DFT results

Q: What does r2SCAN give for KNaSiO3 [C2/m]?
A: The heat of formation is -2.47 eV per atom.

Task: estimate the r2SCAN result for MnNiCsF6 [Imma, orthorhombic].
Answer: ρ_calc 4.34 g/cm³, decomposition energy (negative if stable) 6 meV/atom and atomization energy per atom 4.29 eV per atom

Q: What does the free ion's multiplets give for Os2USi2 [I4/mmm, tetragonal]?
A: The free-ion μ_eff of the f ion at 300 K is 3.7 μ_B.

Task: estimate the r²SCAN+rVV10 result for Pb2Pt3Na [P63/mmc, hexagonal].
Answer: total magnetic moment per atom 0.00 μB/atom

Task: estimate the r2SCAN result for Al4RhCeSi2 [P4/mmm, tetragonal] (remark: the magnetic order is undecided).
Answer: largest local moment 0.92 μ_B, volume magnetization μ0M 0.00 T, Fermi-level spin polarization magnitude 0.0 % and energetic preference for ferromagnetism over the lowest-lying alternative ordering -2 meV per magnetic atom
As measured, it has an ordered moment of 1.14 μB (for Ce, at 3.2 K, by neutron diffraction, on a powder).

Q: What does r²SCAN+rVV10 give for SnK2Br6 [R3, rhombohedral]?
A: The ρ_calc is 3.33 g/cm³ and the atomization energy per atom is 2.84 eV per atom.
Measurements on SnK2Br6 (phase not stated) find a density of 3.783 g/cm³.

Task: estimate the HSEsol result for vacancy-ordered double perovskite HfRb2Cl6 [Fm-3m, cubic].
Answer: calculated minimum vertical gap between the valence and conduction bands 5.42 eV, ρ_calc 3.60 g/cm³ and decomposition energy (negative if stable) -94 meV/atom

Task: estimate the r²SCAN+U result for LiVF3 [Cmc21].
Answer: ρ_calc 3.40 g/cm³ and decomposition energy (negative if stable) 26 meV/atom